First-principles data

With DFT (LDA), we obtain for ZnZr3 (Pmmn) (on the lattice of MgZr3) an average DOS within approximately ±0.2 eV of the Fermi level of 1.059 states/eV per atom.
Calculations on tetragonal zirconium(IV) oxide with rMS-RPBEl yield a cell volume per atom of 11.6 Å3/atom. Experimentally, it has a volume of 11.13 Å³/atom (diffraction).
With r²SCAN+D4, we obtain for AlIn₃As₃Sb (R3m) (remark: doubtful: it includes the strain energy of another functional's geometry) an enthalpy of formation of -0.33 eV/atom.
With PET-OMat-S (machine-learned potential), we obtain for ZnCd₃Se₄ (P3m1) an enthalpy of formation of -0.63 eV/atom.